Simulation summary

crystal, space group, case, functional, mean atomic volume [Å3/atom], observed
Hf2TiN3, Immm, -3% biaxial strain in the (010) plane, GGA-PBEsol, 10, -
Ge7Si3, R3m, -, PET-MAD-S 1.6 (machine-learned potential), 22, -
W6YP4Cl4, P-1, -, GGA-PBE, 19, -
Ni6ScC2Te2, Pm, (100) plane strained biaxially by +1.2%, MACE-MPA-0 (machine-learned potential), 15, -
ZrSi3Ge4, P3m1, -, PET-OMat-S (machine-learned potential), 24, -
TaSi3C2Ge2, P3m1, -, GGA-PBEsol, 16, -
InGaTeSe, Ima2, +2% uniaxial strain along [100], r2SCAN meta-GGA, 29, -
spinel MgRh2O4, Fd-3m, -2% uniaxial strain along [001], GGA-PBEsol, 11, unstrained MgRh2O4 (Fd-3m): volume 11.08 Å³/atom (diffraction)
Mo2ZrN3, P6322, -, DFT-LDA, 10, -
AlIn5As6, P-4m2, P = 6 GPa, GGA-PBEsol, 25, -
Ga2CdO4, Cc, -, SevenNet-l3i5 (machine-learned potential), 14, -
Ruddlesden-Popper TiSr2O4, I4/mmm, -, CHGNet 0.3.0 (machine-learned potential), 14, volume 13.58 Å³/atom (diffraction)
Ge2As2Te5, P-3m1, (0001) plane strained biaxially by -1.2%, rVV10, 29, -
trigonal Te, P3221, uniaxial strain ε = +0.5% along [1-100], PBEsol+D3(BJ), 31, unstrained Te (P3121): volume 33.99 Å³/atom (diffraction)
SnCdS2, P4mm, -, rev-vdW-DF2, 24, -
MoWTe4, P-6m2, P = 4.5 GPa, r2SCAN+rVV10, 24, -